Calculated properties

At the HSE06 level, tetragonal Hg2GeTe4 in #82 shows a calculated Eg (direct) of 0.79 eV. When it is measured, the band gap is 0.4 eV (polycrystal, Goldsmid-Sharp estimate from the measured Seebeck maximum). At the r2SCAN+rVV10 level, tetragonal RaAgTeF in #129 shows a net spin moment of 0.00 μB per atom. According to r²SCAN, tetragonal AlNbO4 in #109 has a clamped-ion permittivity ε∞ computed with the r2SCAN functional of 4.77. According to r2SCAN+rVV10, half-Heusler CuCdSb has a formation energy from the elements of -0.03 eV/atom. At the r²SCAN level, monoclinic RbN3 in #12 shows a low-frequency dielectric constant of 5.7. At the r2SCAN+rVV10 level, triclinic NaB2F7 in #1 shows a formation energy from the elements of -3.12 eV/atom. According to PBEsol, harmonic, TiAuGa in F-43m (element: Au) has a single-axis r.m.s. vibration amplitude of gold at 298 K calculated with the PBEsol functional of 0.072 Å. At the r2SCAN+rVV10 level, rhombohedral Cs2NaAs7 in #160 shows a calculated bandgap energy of 1.41 eV.